Calculated properties

Q: What does DD-RSH-CAM give for Se at the O position (Se_O) in cinnabar-type HgO (1 in every 12 substituted)?
A: The calculated maximum gap around the Fermi energy is 2.722 eV and the calculated E_gap (HOMO-LUMO) is 2.722 eV.
Experimentally, undoped HgO (Pnma) has a band gap of 2.2 eV (at an unstated temperature).